First-principles data

With LDA, we obtain for Fe2Co3Cu3 (P4mm) a density of states within about 0.4 eV of the Fermi energy of 0.988 states/eV per atom, an electron spin polarization in an energy window around EF of -36.22 % and a maximum spin magnetic moment on a single atom of 2.524 μ_B.

With PBE+D3(BJ), we obtain for Pb replacing Sb (Pb_Sb) (next to 3 Se and 3 Te) in Sb4SeTe5 (C2/m) (1 in 12) an energy of substitution of -0.19 eV.

Calculations on a 2D sheet of PdTa2S4Se2 (Cm) (1 layer) with PBE+D3(BJ) yield a cleavage energy of 0.52 J m-2.

Calculations on the (10-11) surface of GeS2 (P3221) (8.0 Å film) with LDA yield an average nearest-neighbour interatomic distance of 2.185 Å, a film thickness measured between the outermost atomic centers of 6.865 Å and a minimum distance between any two atoms of 2.050 Å.

Calculations on the (100) surface of tetragonal LaOCl (P4/nmm) (10.2 Å film) with PBE yield a calculated band gap of 4.13 eV.

With PBEsol, we obtain for a (110)-oriented YSc2N3 surface (I4/mmm) (6.9 Å film) an IP of 3.21 eV.

Calculations on CSi11 (C2) with GFN1-xTB (tight binding) (remark: doubtful) yield a CBM effective mass of 0.52 m₀.

Calculations on Na2VBiO6 (R3) with revPBE yield a mean atomic volume of 14.1 Å^3/atom.

Calculations on NiSi2 (Fm-3m) with PBEsol yield a density of states within about 0.4 eV of the Fermi energy of 0.294 states/eV per atom.

With MACE-MPA-0 (machine-learned potential), we obtain for Ir3CuCo2Al6 (P-3m1) an enthalpy of formation of -0.72 eV per atom.

Calculations on cubic BAs with PBE yield a mean atomic volume of 14.0 Å^3/atom. Measurements on it find a volume of 13.63 Å³/atom (diffraction).

With r2SCAN, we obtain for In4As3Sb (P-43m) a Vickers hardness (empirical model) of 3.890 GPa, a longitudinal sound velocity vl (polycrystalline) of 3.966 km/s, a transverse elastic wave velocity in the polycrystal of 2.156 km/s and a Debye temperature (elastic) of 230.0 K.